Relaxed structures from a DFT study of Sc on Sb's site in Sb2Se3 (Pnma)

They can include metastable forms and reference structures, such as a clean host or a free molecule. Learned potentials proposed many of the starting structures, and made any amorphous part.

A periodic cell (Sb23ScSe36), relaxed in r2SCAN+rVV10:
60
Lattice="0 0 -11.609 0 -11.9659 0 -12.0115 0 0" pbc="T T T"
Sb -4.279 -8.951 -11.167
Sb -4.292 -4.968 -11.155
Sb -4.279 -0.984 -11.163
Se -10.474 -5.011 -11.058
Se -10.566 -8.988 -10.914
Se -10.589 -1.036 -10.929
Se -6.65 -8.974 -10.095
Se -6.657 -4.984 -10.082
Se -6.654 -0.998 -10.096
Sb -11.685 -6.982 -9.662
Sb -11.696 -3.031 -9.679
Sc -11.787 -10.984 -9.527
Se -3.473 -10.959 -9.355
Se -3.455 -6.974 -9.36
Se -3.457 -2.98 -9.36
Se -9.467 -10.986 -8.188
Se -9.515 -6.937 -8.097
Se -9.523 -3.055 -8.111
Sb -5.622 -6.957 -7.783
Sb -5.623 -2.957 -7.78
Sb -5.641 -10.938 -7.726
Se -0.606 -9.091 -7.538
Se -0.612 -0.88 -7.519
Se -0.686 -4.988 -7.193
Sb -10.247 -9.057 -6.426
Se -4.46 -8.941 -6.393
Se -4.467 -4.951 -6.415
Sb -10.25 -0.97 -6.427
Se -4.461 -0.961 -6.394
Sb -10.28 -5.004 -6.221
Sb -1.728 -10.951 -5.282
Sb -1.727 -6.956 -5.308
Sb -1.73 -3.001 -5.318
Se -7.541 -11.004 -5.174
Se -7.56 -7.022 -5.186
Se -7.56 -3.018 -5.188
Se -11.316 -10.975 -4.385
Se -11.343 -7.047 -4.337
Se -11.353 -2.935 -4.335
Sb -6.386 -9 -3.809
Sb -6.404 -5.016 -3.826
Sb -6.386 -1.035 -3.809
Se -2.475 -4.974 -3.575
Se -2.47 -9.018 -3.481
Se -2.476 -0.923 -3.488
Se -8.56 -8.985 -2.234
Se -8.56 -4.991 -2.247
Se -8.564 -1.002 -2.235
Sb -0.235 -4.955 -1.981
Sb -0.273 -8.958 -1.873
Sb -0.278 -0.965 -1.897
Se -5.391 -10.97 -1.481
Se -5.386 -6.976 -1.488
Se -5.388 -2.996 -1.484
Se -1.528 -6.924 -0.687
Se -1.542 -2.993 -0.7
Sb -7.768 -10.986 -0.42
Se -1.422 -10.955 -0.403
Sb -7.773 -7.003 -0.43
Sb -7.777 -2.995 -0.425

A periodic cell (Sb23ScSe36, charge +2), relaxed in r2SCAN+rVV10:
60
Lattice="0 0 -11.609 0 -11.9659 0 -12.0115 0 0" pbc="T T T"
Sb -4.217 -1.011 -11.262
Sb -4.251 -8.937 -11.241
Sb -4.232 -4.979 -11.183
Se -10.501 -4.964 -10.915
Se -10.733 -9.005 -10.832
Se -10.543 -0.715 -10.526
Se -6.584 -8.999 -10.103
Se -6.607 -4.979 -10.111
Se -6.544 -0.982 -10.124
Sb -11.82 -6.938 -9.65
Sc -0.273 -10.868 -9.536
Se -3.306 -10.958 -9.415
Se -3.43 -6.974 -9.387
Sb -11.803 -3.012 -9.396
Se -3.392 -2.994 -9.404
Se -9.652 -11.466 -8.681
Se -9.583 -6.94 -8.09
Se -9.527 -3.042 -8.046
Sb -5.591 -6.963 -7.827
Sb -5.554 -2.97 -7.819
Sb -5.498 -10.953 -7.74
Se -0.709 -9.063 -7.473
Se -0.717 -0.93 -7.426
Se -0.672 -4.944 -7.237
Se -4.429 -8.918 -6.384
Se -4.446 -4.967 -6.42
Sb -10.33 -1.004 -6.375
Se -4.406 -0.994 -6.377
Sb -10.407 -8.856 -6.314
Sb -10.244 -5.004 -6.259
Se -7.577 -11.011 -5.313
Sb -1.759 -3.067 -5.344
Sb -1.822 -10.9 -5.229
Se -7.58 -7.022 -5.232
Sb -1.825 -6.982 -5.195
Se -7.572 -3.043 -5.234
Se -11.268 -7.126 -4.474
Se -11.351 -2.889 -4.354
Se -11.4 -10.948 -4.319
Sb -6.433 -9.019 -3.875
Sb -6.401 -5.025 -3.879
Sb -6.45 -1.019 -3.886
Se -2.352 -5.009 -3.503
Se -2.489 -0.968 -3.48
Se -2.47 -8.951 -3.422
Se -8.576 -9 -2.24
Se -8.523 -4.994 -2.224
Se -8.584 -0.994 -2.237
Sb -0.215 -0.942 -2.212
Sb -0.194 -8.95 -1.708
Sb -0.075 -4.93 -1.725
Se -5.35 -10.977 -1.524
Se -5.362 -6.997 -1.514
Se -5.341 -2.992 -1.523
Se -1.524 -6.869 -0.616
Se -1.333 -2.911 -0.643
Se -1.435 -10.978 -0.533
Sb -7.718 -10.984 -0.447
Sb -7.732 -7.018 -0.435
Sb -7.705 -3.002 -0.438

A periodic cell (Sb23ScSe36, charge -2), relaxed in r2SCAN+rVV10 with forces of up to 0.10 eV/Å left:
60
Lattice="0 0 -11.609 0 -11.9659 0 -12.0115 0 0" pbc="T T T"
Sb -4.128 -4.976 -11.183
Sb -4.31 -0.989 -11.158
Sb -4.301 -8.969 -11.148
Se -10.482 -5.007 -11.095
Se -10.507 -9.029 -10.903
Se -10.499 -1.011 -10.927
Se -6.685 -8.972 -10.1
Se -6.623 -4.989 -10.116
Se -6.69 -1.011 -10.112
Sb -11.794 -6.954 -9.691
Sb -11.773 -3.037 -9.707
Sc -11.73 -11.003 -9.427
Se -3.581 -10.97 -9.298
Se -3.507 -6.982 -9.33
Se -3.495 -2.981 -9.337
Se -9.387 -10.993 -8.189
Se -9.534 -6.907 -8.188
Se -9.532 -3.087 -8.195
Sb -5.719 -6.936 -7.836
Sb -5.708 -2.983 -7.827
Sb -5.758 -10.94 -7.723
Se -0.612 -9.081 -7.681
Se -0.613 -0.922 -7.665
Se -0.739 -4.982 -7.246
Sb -10.29 -9.017 -6.478
Se -4.533 -4.957 -6.451
Sb -10.288 -0.996 -6.475
Se -4.549 -8.939 -6.422
Se -4.539 -0.974 -6.42
Sb -10.348 -5.016 -6.263
Sb -1.857 -10.944 -5.203
Se -7.592 -7.03 -5.178
Sb -1.751 -6.993 -5.201
Se -7.595 -3.019 -5.179
Sb -1.732 -2.981 -5.174
Se -7.56 -11.008 -5.14
Se -11.323 -10.973 -4.644
Se -11.316 -7.084 -4.434
Se -11.314 -2.923 -4.384
Sb -6.395 -5.026 -3.856
Sb -6.334 -1.051 -3.863
Sb -6.335 -8.997 -3.848
Se -2.524 -5 -3.538
Se -2.423 -9.069 -3.441
Se -2.407 -0.852 -3.412
Se -8.539 -8.978 -2.261
Se -8.54 -4.996 -2.25
Se -8.538 -1.011 -2.262
Sb -0.308 -4.986 -1.698
Sb -11.918 -9.475 -1.554
Sb -11.938 -0.571 -1.643
Se -5.391 -10.969 -1.49
Se -5.356 -6.979 -1.502
Se -5.355 -2.998 -1.499
Se -1.586 -3.029 -0.601
Sb -7.81 -10.989 -0.505
Se -1.603 -6.884 -0.523
Sb -7.736 -6.966 -0.421
Sb -7.734 -3.029 -0.414
Se -1.528 -11.013 -0.077

A periodic cell (Sb23ScSe36, charge -1, atomic moments summing to 0.5 μB), relaxed in r2SCAN+rVV10 with forces of up to 0.10 eV/Å left:
60
Lattice="0 0 -11.609 0 -11.9659 0 -12.0115 0 0" pbc="T T T"
Sb -4.306 -8.962 -11.172
Sb -4.249 -4.965 -11.172
Sb -4.313 -0.981 -11.184
Se -10.486 -5.014 -11.071
Se -10.555 -8.985 -10.913
Se -10.566 -1.055 -10.933
Se -6.685 -8.985 -10.108
Se -6.674 -4.986 -10.093
Se -6.686 -0.998 -10.115
Sb -11.736 -6.974 -9.62
Sb -11.739 -3.051 -9.645
Sc -11.74 -10.996 -9.51
Se -3.523 -10.963 -9.36
Se -3.483 -6.976 -9.367
Se -3.472 -2.982 -9.374
Se -9.427 -10.999 -8.199
Se -9.531 -6.929 -8.113
Se -9.545 -3.093 -8.126
Sb -5.662 -6.95 -7.802
Sb -5.651 -2.961 -7.8
Sb -5.683 -10.94 -7.726
Se -0.595 -9.101 -7.604
Se -0.606 -0.902 -7.579
Se -0.704 -4.996 -7.174
Sb -10.263 -9.08 -6.432
Se -4.484 -8.94 -6.415
Se -4.485 -4.952 -6.436
Sb -10.273 -0.968 -6.425
Se -4.475 -0.964 -6.412
Sb -10.294 -5.023 -6.213
Se -7.544 -11.008 -5.165
Sb -1.754 -10.956 -5.196
Se -7.566 -7.029 -5.19
Sb -1.73 -6.967 -5.229
Se -7.569 -3.023 -5.199
Sb -1.723 -3.015 -5.242
Se -11.291 -10.986 -4.443
Se -11.321 -7.087 -4.352
Se -11.332 -2.923 -4.327
Sb -6.376 -9.005 -3.807
Sb -6.393 -5.024 -3.844
Sb -6.377 -1.046 -3.82
Se -2.475 -4.987 -3.531
Se -2.436 -9.043 -3.418
Se -2.434 -0.897 -3.419
Se -8.572 -8.983 -2.253
Se -8.56 -4.999 -2.259
Se -8.571 -1.016 -2.255
Sb -0.207 -4.97 -1.828
Sb -0.162 -0.889 -1.801
Sb -0.184 -9.06 -1.719
Se -5.412 -10.973 -1.494
Se -5.386 -6.972 -1.509
Se -5.391 -3.005 -1.499
Se -1.544 -2.998 -0.675
Se -1.544 -6.92 -0.621
Sb -7.827 -10.993 -0.454
Sb -7.775 -6.991 -0.433
Sb -7.782 -3.024 -0.423
Se -1.438 -10.974 -0.291

A periodic cell (Sb23ScSe36, charge +1, atomic moments summing to 0.7 μB), relaxed in r2SCAN+rVV10:
60
Lattice="0 0 -11.609 0 -11.9659 0 -12.0115 0 0" pbc="T T T"
Sb -4.26 -8.943 -11.185
Sb -4.264 -4.964 -11.156
Sb -4.258 -0.988 -11.184
Se -10.449 -4.993 -11.015
Se -10.607 -9.014 -10.866
Se -10.607 -0.967 -10.874
Se -6.615 -8.981 -10.088
Se -6.634 -4.978 -10.088
Se -6.62 -0.988 -10.094
Sb -11.728 -6.958 -9.692
Sb -11.717 -3.007 -9.69
Sc -11.962 -10.966 -9.521
Se -3.393 -10.963 -9.371
Se -3.437 -6.974 -9.366
Se -3.433 -2.98 -9.369
Se -9.563 -10.975 -8.219
Se -9.547 -6.944 -8.091
Se -9.541 -3.016 -8.1
Sb -5.605 -6.961 -7.79
Sb -5.6 -2.957 -7.783
Sb -5.576 -10.938 -7.727
Se -0.664 -9.069 -7.503
Se -0.668 -0.893 -7.481
Se -0.714 -4.977 -7.198
Sb -10.293 -9.028 -6.441
Se -4.436 -8.932 -6.384
Se -4.451 -4.953 -6.415
Se -4.431 -0.972 -6.385
Sb -10.288 -0.94 -6.438
Sb -10.31 -4.989 -6.234
Sb -1.729 -10.947 -5.258
Sb -1.734 -6.957 -5.297
Sb -1.74 -3.008 -5.316
Se -7.542 -11.009 -5.216
Se -7.565 -7.023 -5.201
Se -7.561 -3.023 -5.203
Se -11.321 -10.968 -4.33
Se -11.33 -7.039 -4.339
Se -11.355 -2.931 -4.314
Sb -6.403 -5.015 -3.851
Sb -6.4 -9.003 -3.827
Sb -6.396 -1.029 -3.828
Se -2.466 -9.006 -3.458
Se -2.476 -4.988 -3.547
Se -2.481 -0.941 -3.474
Se -8.564 -8.99 -2.234
Se -8.542 -4.992 -2.238
Se -8.565 -0.998 -2.236
Sb -0.237 -4.966 -1.994
Sb -0.262 -8.974 -1.878
Sb -0.281 -0.98 -1.942
Se -5.374 -10.973 -1.494
Se -5.364 -6.986 -1.494
Se -5.366 -2.996 -1.493
Se -1.509 -6.931 -0.671
Se -1.519 -3.004 -0.692
Sb -7.748 -10.994 -0.428
Se -1.435 -10.96 -0.443
Sb -7.747 -7.009 -0.437
Sb -7.747 -2.996 -0.43

A periodic cell (Sb23ScSe36), relaxed in r2SCAN+rVV10:
60
Lattice="0 0 -11.609 0 -11.9659 0 -12.0115 0 0" pbc="T T T"
Sb -4.298 -8.978 -11.238
Sb -4.31 -0.967 -11.225
Sb -4.286 -4.966 -11.141
Se -10.436 -9.055 -10.979
Se -10.484 -5.025 -10.97
Se -10.463 -1.013 -10.969
Se -6.722 -9.066 -10.236
Se -6.731 -0.892 -10.227
Se -6.663 -4.989 -10.094
Sb -11.68 -11.002 -9.63
Sb -11.636 -7.026 -9.61
Sb -11.663 -3.026 -9.603
Se -3.488 -10.962 -9.4
Se -3.489 -7.005 -9.383
Se -3.512 -2.959 -9.365
Se -9.477 -7.002 -8.053
Se -9.497 -2.997 -8.054
Se -9.512 -10.984 -8.044
Sb -5.619 -10.945 -7.768
Sb -5.636 -6.965 -7.786
Sb -5.665 -2.974 -7.766
Se -0.633 -8.965 -7.281
Se -0.613 -4.992 -7.332
Se -0.639 -1 -7.286
Se -4.464 -8.956 -6.412
Se -4.493 -4.96 -6.446
Se -4.478 -0.965 -6.413
Sb -10.252 -5.005 -6.253
Sb -10.256 -8.997 -6.238
Sb -10.264 -1.01 -6.236
Sb -1.731 -10.95 -5.366
Sb -1.728 -6.965 -5.35
Sb -1.731 -2.969 -5.349
Se -7.565 -10.991 -5.177
Se -7.56 -7.01 -5.17
Se -7.574 -2.996 -5.172
Se -11.358 -10.967 -4.317
Se -11.359 -6.97 -4.316
Se -11.357 -3.007 -4.322
Sb -6.427 -9.012 -3.762
Sb -6.428 -5.005 -3.809
Sb -6.435 -1.002 -3.764
Se -2.47 -8.951 -3.555
Se -2.473 -0.992 -3.558
Se -2.518 -4.97 -3.545
Se -8.587 -4.986 -2.251
Se -8.546 -9.08 -2.145
Se -8.55 -0.902 -2.13
Sb -0.301 -8.929 -1.986
Sb -0.358 -4.948 -1.972
Sb -0.303 -0.967 -1.979
Se -5.212 -10.968 -1.617
Se -5.399 -6.97 -1.507
Se -5.401 -3 -1.503
Se -1.476 -10.926 -0.633
Se -1.524 -6.955 -0.624
Se -1.534 -2.932 -0.629
Sc -7.49 -10.965 -0.461
Sb -7.783 -7.009 -0.446
Sb -7.788 -2.976 -0.449

A periodic cell (Sb23ScSe36, charge +2), relaxed in r2SCAN+rVV10 with forces of up to 0.10 eV/Å left:
60
Lattice="0 0 -11.609 0 -11.9659 0 -12.0115 0 0" pbc="T T T"
Sc -8.251 -11.121 -11.483
Sb -4.317 -8.972 -11.16
Sb -4.296 -4.958 -11.248
Se -10.36 -9.184 -11.12
Se -10.464 -0.918 -11.058
Se -10.446 -5.012 -10.993
Sb -4.395 -0.969 -10.984
Se -6.719 -9.031 -10.05
Se -6.66 -4.996 -10.106
Se -6.809 -0.953 -10.009
Sb -11.691 -10.974 -9.646
Sb -11.53 -7.001 -9.581
Sb -11.601 -3.061 -9.557
Se -3.495 -7.02 -9.406
Se -3.58 -2.878 -9.353
Se -3.496 -10.97 -9.298
Se -9.51 -10.982 -8.121
Se -9.371 -7.029 -8.091
Se -9.417 -2.977 -8.083
Sb -5.7 -6.848 -7.924
Sb -5.706 -11.028 -7.791
Sb -5.73 -2.944 -7.603
Se -0.513 -5.025 -7.54
Se -0.592 -8.965 -7.356
Se -0.591 -1.003 -7.341
Se -4.464 -8.913 -6.54
Se -4.441 -4.944 -6.503
Sb -10.233 -8.985 -6.265
Sb -10.206 -4.989 -6.298
Sb -10.231 -1.023 -6.261
Se -4.514 -0.953 -6.347
Sb -1.672 -10.966 -5.455
Sb -1.7 -6.968 -5.359
Sb -1.727 -2.954 -5.363
Se -7.565 -10.934 -5.197
Se -7.572 -7.011 -5.129
Se -7.541 -2.995 -5.098
Se -11.323 -10.973 -4.372
Se -11.311 -6.951 -4.393
Se -11.317 -3.029 -4.42
Sb -6.043 -8.953 -4.326
Sb -6.375 -4.982 -3.737
Sb -6.485 -0.924 -3.658
Se -2.47 -8.94 -3.636
Se -2.468 -4.971 -3.577
Se -2.481 -1.001 -3.63
Se -8.559 -5.067 -2.243
Se -8.674 -0.965 -2.123
Sb -0.35 -8.949 -2.002
Sb -0.329 -0.951 -2.012
Se -7.931 -9.421 -1.92
Sb -0.333 -4.94 -1.943
Se -5.983 -10.719 -1.471
Se -5.445 -2.984 -1.497
Se -5.309 -6.953 -1.397
Se -1.594 -10.931 -0.729
Se -1.509 -6.956 -0.63
Sb -7.885 -3.037 -0.553
Se -1.519 -2.921 -0.636
Sb -7.656 -7.039 -0.265

A periodic cell (Sb23ScSe36), relaxed in r2SCAN+rVV10:
60
Lattice="0 0 -11.609 0 -11.9659 0 -12.0115 0 0" pbc="T T T"
Sb -4.291 -8.817 -11.234
Sb -4.343 -0.802 -11.236
Sb -4.293 -4.807 -11.139
Se -10.375 -9.256 -11.009
Se -10.489 -5.149 -10.968
Se -10.507 -1.181 -10.956
Se -6.706 -8.909 -10.225
Se -6.77 -0.739 -10.236
Se -6.673 -4.853 -10.098
Sb -11.679 -11.139 -9.63
Sb -11.579 -7.178 -9.607
Sb -11.704 -3.175 -9.585
Se -3.495 -10.835 -9.404
Se -3.487 -6.864 -9.387
Se -3.541 -2.807 -9.372
Se -9.512 -3.139 -8.061
Se -9.516 -11.127 -8.036
Se -9.437 -7.146 -8.048
Sb -5.624 -10.812 -7.772
Sb -5.643 -6.835 -7.787
Sb -5.689 -2.839 -7.758
Se -0.604 -5.168 -7.355
Se -0.629 -9.104 -7.28
Se -0.647 -1.14 -7.293
Se -4.498 -4.818 -6.453
Se -4.463 -8.823 -6.419
Se -4.494 -0.834 -6.408
Sb -10.249 -5.174 -6.258
Sb -10.255 -9.176 -6.223
Sb -10.271 -1.188 -6.242
Sb -1.726 -11.099 -5.357
Sb -1.715 -7.125 -5.348
Sb -1.729 -3.118 -5.335
Se -7.566 -10.855 -5.176
Se -7.544 -6.874 -5.187
Se -7.581 -2.858 -5.16
Se -11.349 -11.106 -4.315
Se -11.349 -7.103 -4.297
Se -11.35 -3.151 -4.323
Sb -6.419 -8.882 -3.768
Sb -6.426 -4.873 -3.81
Sb -6.451 -0.861 -3.733
Se -2.461 -9.088 -3.552
Se -2.476 -1.128 -3.555
Se -2.515 -5.107 -3.542
Se -8.588 -4.856 -2.256
Se -8.551 -8.911 -2.185
Se -8.576 -0.754 -2.107
Sb -0.283 -9.067 -1.99
Sb -0.357 -5.082 -1.97
Sb -0.305 -1.105 -1.951
Se -5.248 -10.819 -1.614
Se -5.383 -6.829 -1.517
Se -5.409 -2.859 -1.511
Se -1.484 -11.06 -0.634
Se -1.503 -7.1 -0.62
Se -1.551 -3.069 -0.628
Sc -7.542 -10.769 -0.453
Sb -7.77 -6.849 -0.462
Sb -7.79 -2.822 -0.439

A periodic cell (Sb47ScSe72), relaxed in r2SCAN+rVV10:
120
Lattice="0 11.9659 11.609 0 11.9659 -11.609 -12.0115 0 11.609" pbc="T T T"
Se -0.654 10.965 -7.317
Se -0.656 14.96 -7.313
Sb -1.75 8.972 -5.375
Sb -1.754 12.964 -5.376
Sb -6.382 10.968 -3.817
Se -2.555 6.982 -3.566
Se -2.542 10.964 -3.571
Se -2.543 14.958 -3.57
Se -8.552 10.972 -2.256
Sb -0.345 3.001 -2.002
Sb -0.386 6.981 -1.998
Sb -0.37 10.969 -2.002
Sb -0.368 14.951 -2.006
Sb -0.387 18.94 -1.998
Se -5.385 8.974 -1.496
Se -5.378 12.966 -1.493
Se -5.386 16.958 -1.497
Se -1.554 4.98 -0.639
Se -1.548 8.982 -0.633
Se -1.554 12.961 -0.644
Se -1.546 16.938 -0.633
Se -1.555 20.944 -0.639
Sb -7.765 8.965 -0.447
Sb -7.762 12.961 -0.446
Sb -4.288 6.979 0.445
Sb -4.28 10.972 0.443
Sb -4.279 14.97 0.44
Sb -4.29 18.967 0.443
Se -10.479 10.963 0.621
Se -6.668 6.974 1.493
Se -6.661 10.97 1.498
Se -6.66 14.962 1.496
Sb -11.663 12.965 1.962
Se -3.528 4.947 2.213
Se -3.496 16.965 2.248
Se -3.528 20.99 2.212
Se -3.497 8.971 2.251
Se -3.494 12.968 2.251
Se -9.494 8.975 3.535
Se -9.489 12.964 3.538
Se -9.495 16.95 3.538
Sb -5.668 4.997 3.817
Sb -5.678 8.985 3.802
Sb -5.659 12.97 3.827
Sb -5.677 16.957 3.798
Sb -5.669 20.944 3.816
Se -0.65 6.985 4.283
Se -0.657 10.965 4.304
Se -0.655 14.959 4.305
Se -0.645 18.939 4.278
Se -4.478 2.984 5.161
Se -4.499 6.961 5.155
Se -4.493 10.964 5.185
Se -4.492 14.972 5.183
Se -4.497 18.976 5.151
Se -4.477 22.948 5.161
Sb -10.279 6.985 5.344
Sb -10.28 10.971 5.342
Sb -10.281 14.952 5.345
Sb -10.283 18.939 5.346
Sb -1.756 4.989 6.235
Sb -1.757 8.983 6.242
Sb -1.759 12.965 6.242
Sb -1.754 16.944 6.24
Se -7.556 0.998 6.423
Se -7.564 4.973 6.42
Se -7.57 8.974 6.427
Se -7.577 12.965 6.425
Se -7.571 16.957 6.426
Se -7.564 20.956 6.418
Se -11.383 4.997 7.286
Se -11.381 8.971 7.282
Se -11.382 12.961 7.285
Se -11.386 16.953 7.285
Sb -6.382 2.989 7.793
Sb -6.404 6.977 7.781
Sb -6.422 10.98 7.817
Sb -6.42 14.945 7.814
Sb -6.402 18.947 7.778
Se -2.557 6.979 8.045
Se -2.526 10.962 8.046
Se -2.524 14.966 8.044
Se -8.564 6.974 9.347
Se -8.561 18.956 9.346
Se -8.551 2.989 9.354
Se -8.537 14.864 9.448
Se -8.539 11.067 9.45
Sb -0.349 10.957 9.608
Se -5.244 12.969 9.971
Se -5.411 8.967 10.087
Se -5.409 16.967 10.087
Se -1.492 12.964 10.978
Sb -7.798 9.008 11.139
Sc -7.513 12.967 11.13
Sb -7.796 16.919 11.14
Sb -7.767 4.993 11.164
Sb -4.315 10.999 11.955
Sb -4.31 14.944 11.954
Se -10.478 3 12.229
Se -10.495 6.985 12.226
Se -10.48 11 12.221
Se -10.477 14.92 12.217
Se -10.493 18.942 12.225
Se -6.735 11.08 12.961
Se -6.729 14.854 12.961
Se -6.669 6.992 13.101
Sb -11.671 4.99 13.588
Sb -11.653 8.983 13.595
Sb -11.682 12.964 13.596
Sb -11.647 16.944 13.592
Sb -11.673 20.938 13.589
Se -3.529 12.968 13.792
Se -9.487 8.98 15.156
Se -9.511 12.961 15.167
Se -9.482 16.942 15.155
Sb -5.649 12.968 15.428
Sb -10.287 10.965 16.971
Sb -10.284 14.956 16.973
Se -11.386 8.964 18.897
Se -11.386 12.963 18.905

A periodic cell (Sb47ScSe72, charge +2), relaxed in r2SCAN+rVV10:
120
Lattice="0 11.9659 11.609 0 11.9659 -11.609 -12.0115 0 11.609" pbc="T T T"
Se -0.66 10.992 -7.315
Se -0.683 14.975 -7.302
Sb -1.712 12.983 -5.436
Sb -1.785 9.015 -5.312
Sb -6.346 10.964 -3.776
Se -2.546 6.986 -3.561
Se -2.536 10.955 -3.576
Se -2.532 14.985 -3.566
Se -8.554 10.954 -2.269
Sb -0.354 10.98 -1.998
Sb -0.346 14.96 -1.995
Sb -0.367 18.96 -1.967
Sb -0.365 3.004 -1.939
Sb -0.393 6.998 -1.941
Se -5.382 8.953 -1.499
Se -5.377 12.952 -1.525
Se -5.396 17.007 -1.491
Se -1.571 12.974 -0.694
Se -1.594 4.99 -0.629
Se -1.539 9.01 -0.612
Se -1.505 16.943 -0.618
Se -1.578 20.965 -0.631
Sb -7.794 8.899 -0.506
Sb -7.762 12.942 -0.482
Sb -4.351 19.048 0.325
Sb -4.282 6.943 0.415
Sb -4.263 14.985 0.361
Sb -4.249 10.908 0.469
Se -10.502 11.027 0.574
Se -6.669 6.98 1.497
Se -6.632 10.968 1.524
Se -6.632 14.977 1.46
Sb -11.696 12.981 1.951
Se -3.467 12.982 2.203
Se -3.482 17.003 2.152
Se -3.607 21.119 2.184
Se -3.566 4.926 2.256
Se -3.491 8.966 2.284
Se -9.475 9.039 3.513
Se -9.516 12.985 3.503
Se -9.5 16.94 3.511
Sb -5.713 17.102 3.533
Sb -5.684 12.879 3.633
Sb -5.723 5.021 3.922
Sb -5.65 9.003 3.866
Sb -5.754 20.995 3.923
Se -0.577 18.902 4.131
Se -0.604 7.036 4.186
Se -0.631 10.978 4.312
Se -0.621 14.984 4.288
Se -4.465 14.991 4.984
Se -4.478 19.007 5.051
Se -4.504 3.016 5.233
Se -4.468 6.982 5.199
Se -4.509 11.008 5.177
Se -4.506 22.96 5.248
Sb -10.25 7.033 5.325
Sb -10.277 10.98 5.324
Sb -10.286 14.961 5.318
Sb -10.267 18.957 5.329
Sb -1.751 12.973 6.233
Sb -1.772 4.98 6.315
Sb -1.761 9.013 6.26
Sb -1.747 16.943 6.252
Se -7.579 13.048 6.372
Se -7.59 16.948 6.418
Se -7.552 1.012 6.482
Se -7.559 5.015 6.453
Se -7.573 9.05 6.458
Se -7.524 20.909 6.452
Se -11.372 8.954 7.231
Sb -5.999 15.004 7.169
Se -11.362 5.035 7.258
Se -11.378 12.971 7.287
Se -11.366 17.001 7.267
Sb -6.356 3.02 7.812
Sb -6.399 7.063 7.801
Sb -6.376 18.905 7.811
Sb -6.519 11.104 7.905
Se -2.548 10.988 8.027
Se -2.528 14.988 8.021
Se -2.539 7.01 8.075
Se -8.595 6.978 9.333
Se -8.551 3.009 9.362
Se -8.528 18.898 9.365
Se -8.695 11.029 9.465
Sb -0.385 10.989 9.654
Se -8.01 14.577 9.675
Se -5.49 9.035 10.111
Se -6.05 13.294 10.074
Se -5.349 16.954 10.237
Se -1.628 12.991 10.941
Sb -7.914 9.024 11.068
Sb -7.796 4.988 11.159
Sb -7.688 16.897 11.37
Sc -8.28 12.879 11.71
Se -10.382 14.793 12.149
Sb -4.376 14.967 12.119
Se -10.519 2.993 12.182
Se -10.529 6.972 12.246
Se -10.471 11.08 12.208
Sb -4.445 11.097 12.219
Se -10.488 18.999 12.242
Se -6.662 7.011 13.136
Se -6.868 11.055 13.146
Se -6.794 14.908 13.178
Sb -11.692 4.983 13.584
Sb -11.67 12.995 13.622
Sb -11.663 20.988 13.57
Sb -11.642 8.924 13.746
Sb -11.592 17.046 13.739
Se -3.563 12.981 13.968
Se -9.427 9.002 15.166
Se -9.503 12.978 15.175
Se -9.394 16.946 15.163
Sb -5.741 12.984 15.574
Sb -10.281 10.984 17.021
Sb -10.274 14.997 17.014
Se -11.372 8.975 18.884
Se -11.371 12.982 18.888

A periodic cell (Sb23ScSe36, charge +2), relaxed in r2SCAN+rVV10 with forces of up to 0.11 eV/Å left:
60
Lattice="0 0 -11.609 0 -11.9659 0 -12.0115 0 0" pbc="T T T"
Sc -7.998 -11.133 -11.576
Se -10.08 -9.323 -11.419
Sb -4.362 -9.111 -11.311
Sb -4.236 -4.988 -11.193
Se -10.39 -0.984 -11.08
Se -10.462 -4.978 -10.995
Sb -4.315 -1.015 -11.044
Se -6.707 -9.051 -10.152
Se -6.654 -5.009 -10.155
Se -6.742 -0.982 -10.049
Sb -11.499 -10.909 -9.827
Sb -11.631 -2.989 -9.616
Se -3.483 -7.021 -9.453
Sb -11.505 -6.904 -9.524
Se -3.487 -10.973 -9.379
Se -3.587 -3.009 -9.334
Se -9.433 -10.953 -8.132
Se -9.322 -7.049 -8.087
Se -9.442 -2.992 -8.105
Sb -5.629 -7.014 -7.983
Sb -5.653 -10.956 -7.742
Se -0.514 -5.111 -7.642
Sb -5.76 -2.998 -7.587
Se -0.597 -0.965 -7.422
Se -0.633 -8.969 -7.35
Se -4.523 -8.938 -6.439
Se -4.647 -5.055 -6.377
Se -4.475 -1.004 -6.397
Sb -10.261 -9.011 -6.287
Sb -10.224 -4.993 -6.321
Sb -10.248 -1.024 -6.324
Sb -1.704 -10.952 -5.515
Sb -1.785 -7.009 -5.43
Sb -1.776 -2.93 -5.375
Se -7.52 -11.017 -5.146
Se -7.574 -2.982 -5.094
Se -7.772 -7.101 -4.779
Se -11.341 -3.035 -4.501
Se -11.363 -10.986 -4.395
Se -11.401 -6.938 -4.442
Sb -6.226 -9.213 -3.677
Se -2.507 -8.968 -3.666
Sb -6.42 -1.004 -3.709
Se -2.507 -4.953 -3.608
Sb -6.38 -4.919 -3.599
Se -2.474 -1.013 -3.64
Se -8.613 -8.322 -2.877
Se -8.605 -4.856 -2.179
Sb -0.324 -8.957 -2.103
Sb -0.299 -0.982 -2.059
Se -8.589 -0.85 -2.138
Sb -0.377 -4.966 -1.983
Se -5.387 -6.964 -1.523
Se -5.422 -2.969 -1.503
Se -5.737 -10.903 -1.41
Se -1.509 -10.954 -0.761
Se -1.488 -6.988 -0.659
Se -1.513 -2.921 -0.64
Sb -7.733 -6.814 -0.389
Sb -7.814 -2.874 -0.43
